{"compound": "Lu-Cu-Ga compound Lu3Cu3Ga8", "space_group": "#71", "system": "cell setting with a < b < c", "method": "r²SCAN", "cell length a [Å]": 4.148, "lattice parameter b [Å]": 9.331, "c lattice constant [Å]": 12.054}
{"compound": "polar orthorhombic (Pca2_1) HfO2, Y on 6.25% of cation sites, Ti on 3.12% of cation sites, compensating O vacancies on 1.56% of O sites", "system": "0 GPa, Hf29Y2TiO63 quasirandom supercell, single configuration", "method": "HSE", "remark": "not checked against measurements", "cell length a [Å]": 5.246, "lattice constant b [Å]": 5.055, "c-axis lattice constant [Å]": 5.085}
{"compound": "halite-structured Al0.67Sc0.33N with a cation-site Be occupancy of 12.5% and compensating nitrogen vacancies making up 4.17% of the N sublattice", "system": "0 GPa, Al26Sc16Be6N46 quasirandom supercell, single configuration", "method": "r²SCAN", "remark": "not checked against measurements", "cell length a [Å]": 4.235}
{"compound": "rutile cell of 8 TiO2 formula units with 2 Ti replaced with Sr and 2 O atoms removed", "system": "lowest-energy arrangement identified, zero stress, space group P1, ideal rutile cell setting with a ≤ b", "method": "r²SCAN+rVV10", "remark": "not checked against measurements; the rutile cell is probably only metastable; the rutile cell is partly reconstructed; functionals give different forms of the rutile cell", "a-axis length [Å]": 4.645, "lattice parameter b [Å]": 4.884, "c lattice parameter [Å]": 3.244, "formula-unit volume [Å^3]": 35.85, "maximum deviation of the cell angles from 90° [°]": 9.9}
{"compound": "vacancy-compensated Gd-doped Pca2₁ Hf0.5Zr0.5O2, Gd on 6.25% of cation sites and vacancies on 1.56% of O sites", "system": "(001) thin film under -2% biaxial strain, one quasirandom Hf15Zr15Gd2O63 supercell", "method": "r²SCAN", "remark": "not checked against measurements", "cell length a [Å]": 5.178, "lattice constant b [Å]": 4.969, "c-axis lattice constant [Å]": 5.178}
{"compound": "Pca2₁ Hf0.5Zr0.5O2", "system": "(011) thin film under -1% biaxial strain, one quasirandom Hf16Zr16O64 supercell", "method": "r²SCAN+rVV10", "remark": "not checked against measurements", "cell length a [Å]": 5.198, "lattice constant b [Å]": 5.042, "c-axis lattice constant [Å]": 5.058}
{"compound": "YAu2Si2", "space_group": "I4/mmm", "method": "GGA-PBEsol", "cell length a [Å]": 4.2155, "c lattice constant [Å]": 10.1318, "experiment": "a = 4.23, c = 10.18 Å (ThCr2Si2 type, X-ray powder diffraction)"}
{"compound": "layered hexagonal GaN (layers constrained to be planar) doped with 6.25% Ca on the cation sublattice and charge-compensated by 2.08% vacancies on the N sublattice", "system": "0 GPa, Ga45Ca3N47 quasirandom supercell, single configuration", "method": "r²SCAN", "remark": "not checked against measurements", "cell length a [Å]": 3.359, "c-axis lattice constant [Å]": 4.663}
{"compound": "8-formula-unit anatase TiO2 supercell with 1 Si substituted for Ti", "system": "(001) film, +2% epitaxial strain, P-42m phase, ideal anatase axes, a ≤ b", "method": "LDA", "remark": "not checked against measurements", "a-axis length [Å]": 3.775, "lattice parameter b [Å]": 3.775, "c lattice parameter [Å]": 9.162, "formula-unit volume [Å^3]": 32.64}
{"compound": "CsCl-type FeTi", "method": "r²SCAN", "cell length a [Å]": 2.938, "experiment": "a = 2.976 Å (bcc)"}
{"compound": "vacancy-compensated Ga-doped Pca2₁ Hf0.5Zr0.5O2, Ga on 6.25% of cation sites and vacancies on 1.56% of O sites", "system": "(001) thin film under +2% biaxial strain, one quasirandom Hf15Zr15Ga2O63 supercell", "method": "LDA", "remark": "not checked against measurements", "cell length a [Å]": 5.289, "lattice constant b [Å]": 5.085, "c-axis lattice constant [Å]": 4.950}
{"compound": "polar orthorhombic (Pca21) ZrO2 with Ce on 6.25% of the cation sites", "system": "(111) film at -3% biaxial strain, one quasi-random Zr30Ce2O64 cell", "method": "LDA", "remark": "not checked against measurements", "cell length a [Å]": 5.155, "lattice constant b [Å]": 5.000, "c-axis lattice constant [Å]": 5.025}
{"compound": "wurtzite Al0.75Sc0.25N alloyed with Ga at 8.33% of the cation sites", "system": "(0001) thin film under -3% biaxial strain, one quasirandom Al32Sc12Ga4N48 supercell", "method": "LDA", "remark": "not checked against measurements", "cell length a [Å]": 3.108, "c-axis lattice constant [Å]": 5.126}
{"compound": "Au-Cd compound Au3Cd", "space_group": "#221", "method": "r²SCAN", "cell length a [Å]": 4.162}
{"compound": "rutile TiO2/GeO2 (101) superlattice", "system": "alternating blocks of 1 and 1 cation layers, unstressed cell, P21/c, crystallographic axes of ideal rutile", "method": "r²SCAN+rVV10", "remark": "not checked against measurements", "a-axis length [Å]": 4.474, "lattice parameter b [Å]": 4.481, "c lattice parameter [Å]": 2.940, "formula-unit volume [Å^3]": 29.47, "maximum deviation of the cell angles from 90° [°]": 0.3}
{"compound": "4H-Ag", "space_group": "P63/mmc", "method": "GGA-PBEsol", "cell length a [Å]": 2.8636, "c lattice constant [Å]": 9.3875, "experiment": "a = 2.886, c = 10 Å (diffraction)"}
{"compound": "perovskite LaLuO3", "system": "(001) film at 0% biaxial strain, space group Pnma, pseudocubic axes a ≤ b", "method": "LDA", "remark": "not checked against measurements", "a-axis length [Å]": 4.104, "lattice parameter b [Å]": 4.104, "c lattice parameter [Å]": 4.107, "formula-unit volume [Å^3]": 69.16, "mean octahedron–anion–octahedron bond angle [°]": 142.5, "maximum deviation of the cell angles from 90° [°]": 1.7}
{"compound": "layered hexagonal AlN doped with 25 cat% Sc, held flat", "system": "εxx = εyy = +1% referred to the wurtzite phase's (0001) plane, one SQS realization, Al36Sc12N48", "method": "r²SCAN", "remark": "not checked against measurements", "cell length a [Å]": 3.255, "c-axis lattice constant [Å]": 4.432}
{"compound": "rock salt GaN with Yb on 4.17% of the cation sites", "system": "stress-free, one quasi-random Ga46Yb2N48 cell", "method": "r²SCAN", "remark": "not checked against measurements", "cell length a [Å]": 4.249}
{"compound": "wurtzite AlN doped with B (8.33% of all cation sites), with the dopants restricted to alternating c-planes", "system": "Al44B4N48 supercell, zero stress", "method": "LDA", "remark": "not checked against measurements", "cell length a [Å]": 3.047, "c-axis lattice constant [Å]": 4.874}
{"compound": "anatase-type TiO2 containing 1 oxygen vacancy and 2 Ti-site Al for every 8 formula units", "system": "lowest arrangement found, (001) film at +2% biaxial strain, space group P-1, the ideal anatase cell's axes a ≤ b", "method": "GGA-PBEsol", "remark": "not checked against measurements", "a-axis length [Å]": 3.496, "lattice parameter b [Å]": 3.719, "c lattice parameter [Å]": 10.144, "formula-unit volume [Å^3]": 32.46, "maximum deviation of the cell angles from 90° [°]": 9.8}
{"compound": "titanium copper silicide (TiCuSi)", "space_group": "#62", "system": "lattice parameters b < a < c", "method": "r²SCAN", "cell length a [Å]": 6.172, "lattice parameter b [Å]": 3.728, "c lattice constant [Å]": 7.085}
{"compound": "perovskite SrTiO3 with 2 substitutional Nb_Ti and 1 V_Sr in 4 formula units", "system": "most stable configuration found, fully relaxed, C2 symmetry, pseudocubic a ≤ b ≤ c", "method": "GGA-PBEsol", "remark": "not checked against measurements", "a-axis length [Å]": 3.894, "lattice parameter b [Å]": 3.923, "c lattice parameter [Å]": 3.949, "formula-unit volume [Å^3]": 60.33, "mean octahedron–anion–octahedron bond angle [°]": 169.4}
{"compound": "vacancy-compensated Sm-doped Pca2₁ Hf0.5Zr0.5O2, Sm on 18.8% of cation sites and vacancies on 4.69% of O sites", "system": "0 GPa, Hf13Zr13Sm6O61 quasirandom supercell, single configuration", "method": "r²SCAN", "remark": "not checked against measurements; the polar phase is strongly distorted; a more distorted form of the stress-free polar phase is lower", "cell length a [Å]": 5.284, "lattice constant b [Å]": 5.164, "c-axis lattice constant [Å]": 5.177}